Calculated properties

With PET-OMAD-S (machine-learned potential), we obtain for A15 Mo3Ge (Pm-3n) an average volume per atom of 14.8 A^3/atom. With MACE-MPA-0 (machine-learned potential), we obtain for KTiHf2O6 (potassium titanium hafnium oxide) (C2/m) an average volume per atom of 15.3 A^3/atom. Calculations on phenacite-type trigermanium tetranitride with PET-MAD-S 1.6 (machine-learned potential) yield an average volume per atom of 12.3 A^3/atom. With GGA-PBE, we obtain for Ba2ScNbO6 (barium scandium niobium oxide) (P4/mmm) (+1% [110] uniaxial strain) an average volume per atom of 14.4 A^3/atom. Calculations on Hg2TiSe4 (I-4) with PET-OMAD-S (machine-learned potential) yield an average volume per atom of 26.6 A^3/atom. With r²SCAN, we obtain for MoCrSi2 (molybdenum chromium silicide) (P21) (ε_biax = +1.6% in the (100) plane) an average volume per atom of 13.5 A^3/atom. Calculations on thiospinel CuTi2S4 (Fd-3m) (-1% biaxial strain in the (001) plane) with LDA yield an average volume per atom of 16.6 A^3/atom. In experiments on unstrained CuTi2S4 (Fd-3m), the volume is 17.89 Å³/atom (293 K, diffraction). Calculations on HfZrN2 (hafnium zirconium nitride) (C2) with GGA-PBEsol yield an average volume per atom of 11.6 A^3/atom. Calculations on Al2Cu intermetallic (P-3m1) (+1.5% [1-100] uniaxial strain) with r²SCAN yield an average volume per atom of 14.4 A^3/atom. In experiments on unstrained Al2Cu (I4/mcm), the volume is 14.96 Å³/atom (diffraction). With GGA-PBE, we obtain for TaWMoP3 (tantalum tungsten molybdenum phosphide) (Cm) an average volume per atom of 15.0 A^3/atom. With PET-MAD-S 1.6 (machine-learned potential), we obtain for cadmium(II) telluride (P6422) (-1% [0001] uniaxial strain) an average volume per atom of 31.3 A^3/atom. As measured, unstrained CdTe (F-43m) has a volume of 34.01 Å³/atom (diffraction). Calculations on barium silicide (P6/mmm) with GGA-PBE yield an average volume per atom of 25.6 A^3/atom. When it is measured, the volume is 26.87 Å³/atom (diffraction). Calculations on La3AlC (Pm-3m) (+1.5% biaxial strain in the (001) plane) with PBE+D3(BJ) yield an average volume per atom of 28.3 A^3/atom. Calculations on BaCaGa2Bi2 intermetallic (P2/m) (+2.4% [100] uniaxial strain) with PET-MAD-S 1.6 (machine-learned potential) yield an average volume per atom of 31.9 A^3/atom. With MACE-MPA-0 (machine-learned potential), we obtain for ZrW2 intermetallic (Fd-3m) an average volume per atom of 18.8 A^3/atom. As measured, it has a volume of 18.36 Å³/atom (diffraction). With r²SCAN, we obtain for InGa2PAs2 (Imm2) an average volume per atom of 23.6 A^3/atom. With GGA-PBE, we obtain for PrYAl4 (F-43m) an average volume per atom of 20.9 A^3/atom. With PET-OMAD-S (machine-learned potential), we obtain for YRu2P2 (yttrium ruthenium phosphide) (I4/mmm) an average volume per atom of 15.2 A^3/atom. Calculations on Mg3Zn5O8 (magnesium zinc oxide) (P3m1) (+2% [1-100] uniaxial strain) with rigid-ion Morse (force field) yield an average volume per atom of 11.8 A^3/atom. Calculations on Ni3O2 (nickel oxide) (R-3m) with LDA yield an average volume per atom of 10.3 A^3/atom. Calculations on TiVO4 (titanium vanadium oxide) (Cmmm) (ε_biax = +1.2% in the (100) plane) with PET-OMat-S (machine-learned potential) yield an average volume per atom of 10.7 A^3/atom. Calculations on Cd2SSe (P-4m2) (ε_biax = +1.5% in the (110) plane) with MACE-MPA-0 (machine-learned potential) yield an average volume per atom of 28.4 A^3/atom. Calculations on CuAu-ordered GaAlAs2 (P-4m2) with PET-OMat-S (machine-learned potential) yield an average volume per atom of 23.7 A^3/atom. Calculations on Hf2Si3C5 (R3m) with optB88-vdW yield an average volume per atom of 12.7 A^3/atom. With GGA-PBEsol, we obtain for Cr6AlSiC4 (P-6m2) an average volume per atom of 9.9 A^3/atom. With LDA, we obtain for Si2GeSn (P-4m2) (-2.4% biaxial strain in the (001) plane) an average volume per atom of 22.9 A^3/atom. Calculations on CoNiB2 (cobalt nickel boride) (Amm2) with GGA-PBE yield an average volume per atom of 7.9 A^3/atom. Calculations on molybdenum sulfoselenide (P-3m1) with PBE+D3(BJ) yield an average volume per atom of 18.5 A^3/atom. With GGA-PBEsol, we obtain for MgPt intermetallic (P213) an average volume per atom of 15.9 A^3/atom. Calculations on NiAg intermetallic (P-6m2) with GGA-PBEsol yield an average volume per atom of 13.6 A^3/atom. Calculations on SnSi5 (tin silicide) (Imm2) with GGA-PBEsol yield an average volume per atom of 22.1 A^3/atom. With GGA-PBEsol, we obtain for Ta3VC4 (tantalum vanadium carbide) (P21/m) an average volume per atom of 10.5 A^3/atom.